orthorhombic Zn<sub>3</sub>Co<sub>2</sub>Y (space group Imma)
functional: r²SCAN
bulk modulus K: 108 GPa

orthorhombic FeYb<sub>2</sub>C<sub>4</sub> (space group Ibam)
functional: r²SCAN
bulk modulus K: 104 GPa

hexagonal magnesium boron nitride (space group P6<sub>3</sub>/m)
functional: r²SCAN
bulk modulus K: 142 GPa

hexagonal La<sub>10</sub>Si<sub>8</sub>O<sub>3</sub> (space group P6/mmm)
functional: r²SCAN
bulk modulus K: 84 GPa

hexagonal Zr<sub>4</sub>SiC<sub>2</sub>Sb (space group P-6m2)
functional: r²SCAN
bulk modulus K: 150 GPa

monoclinic AlInCu<sub>2</sub>Se<sub>2</sub>S<sub>2</sub> (space group C2)
functional: r²SCAN
bulk modulus K: 73 GPa

tetragonal BiSr<sub>4</sub>AsO (space group I4mm)
functional: r²SCAN+rVV10
bulk modulus K: 45 GPa

monoclinic InCoTi<sub>2</sub> (space group C2/m)
functional: r²SCAN
bulk modulus K: 111 GPa

tetragonal Ga<sub>4</sub>AuAg<sub>3</sub>Ca<sub>2</sub> (space group P-4m2)
functional: r²SCAN
bulk modulus K: 70 GPa

LaNiCuSi2 (space group P4/nmm)
functional: r²SCAN
bulk modulus K: 123 GPa

Sr6CdSn(BO3)6 (space group R-3)
functional: r²SCAN
bulk modulus K: 85 GPa

rhombohedral CrCdF<sub>6</sub> (space group R-3)
functional: r²SCAN+U
bulk modulus K: 24 GPa

Bi3In5S12 (space group C2/m)
functional: r²SCAN
bulk modulus K: 46 GPa

tetragonal AuRuY<sub>2</sub> (space group P4/mmm)
functional: r²SCAN
bulk modulus K: 104 GPa

monoclinic niobium tetrachloride (space group C2/m)
functional: r²SCAN+rVV10
bulk modulus K: 19 GPa

monoclinic InSe (space group C2/m)
functional: r²SCAN+rVV10
bulk modulus K: 31 GPa
experiment: bulk modulus = 44 GPa (equation-of-state fit)

monoclinic AuAgBaGeSe<sub>4</sub> (space group C2)
functional: r²SCAN+rVV10
bulk modulus K: 36 GPa

tetragonal Sn<sub>4</sub>Pd<sub>15</sub>V (space group P4/mmm)
functional: r²SCAN
bulk modulus K: 169 GPa

Mg2RhO2(BO3) (space group Pbam)
functional: r²SCAN
bulk modulus K: 176 GPa

monoclinic Sn<sub>3</sub>CuCa<sub>3</sub> (space group C2/m)
functional: r²SCAN
bulk modulus K: 48 GPa

ScZrCSe (space group P63mc)
functional: r²SCAN
bulk modulus K: 141 GPa

Mg4VN4 (space group P-1)
functional: r²SCAN
bulk modulus K: 135 GPa

monoclinic GaAuNb (space group P2<sub>1</sub>/m)
functional: r²SCAN
bulk modulus K: 149 GPa

monoclinic RhZrSc<sub>3</sub> (space group C2/m)
functional: r²SCAN
bulk modulus K: 80 GPa